When zinc-blende AlP (+0.8% uniaxial strain along [001]) is calculated with DFT (LDA), the direction-averaged hole mass m<sub>h</sub> (harmonic mean) is 0.346 mₑ, the strain energy is 0.335 meV atom⁻¹ and the uniaxial stress (tension positive) is 0.699 GPa.
We ran r²SCAN+rVV10 on HAlO<sub>2</sub> (#31) (+3% biaxial strain in the (001) plane, other dimensions held) (remark: doubtful) and found that its direction-averaged hole mass m<sub>h</sub> (harmonic mean) is 1.903 mₑ.
When wurtzite BeS is calculated with GLLB-SC, the direction-averaged hole mass m<sub>h</sub> (harmonic mean) is 0.621 mₑ.
We ran rVV10 on AlAs (at 1.5 GPa) and found that its direction-averaged hole mass m<sub>h</sub> (harmonic mean) is 0.220 mₑ.
We ran revPBE+D3(BJ) on B3 ZnO and found that its direction-averaged hole mass m<sub>h</sub> (harmonic mean) is 0.411 mₑ. In experiments on ZnO (wurtzite, P63mc), the hole mass is 0.59 m_e (single value).
We ran optB88-vdW on B1 BaSe (at 3 GPa) and found that its direction-averaged hole mass m<sub>h</sub> (harmonic mean) is 0.414 mₑ.
We ran DFT-PBE on zinc-blende BP (at 20 GPa) and found that its direction-averaged hole mass m<sub>h</sub> (harmonic mean) is 0.283 mₑ, its Hill-averaged shear modulus G<sub>H</sub> is 185.1 GPa, its VRH Young's modulus is 439.2 GPa, its c<sub>11</sub> is 425.3 GPa and its c<sub>12</sub> is 137.2 GPa. In experiments on BP (F-43m) at ambient pressure, the shear modulus is 157 GPa (polycrystal, derived from nanoindentation modulus and X-ray bulk modulus), the Young's modulus is 324 GPa, the C11 is 354 GPa (single crystal, picosecond interferometry at room temperature) and the C12 is 100 GPa (293 K).
When ScAlN2 (C2/m) is calculated with DFT-PBEsol, the direction-averaged hole mass m<sub>h</sub> (harmonic mean) is 0.473 mₑ, the Hill-averaged shear modulus G<sub>H</sub> is 82.35 GPa, the VRH Young's modulus is 215.0 GPa, the highest Gamma-point phonon wavenumber of the calculated cell is 699.4 cm-1, the VRH Poisson's ratio is 0.305 and the polycrystalline longitudinal sound velocity is 9.004 km/s.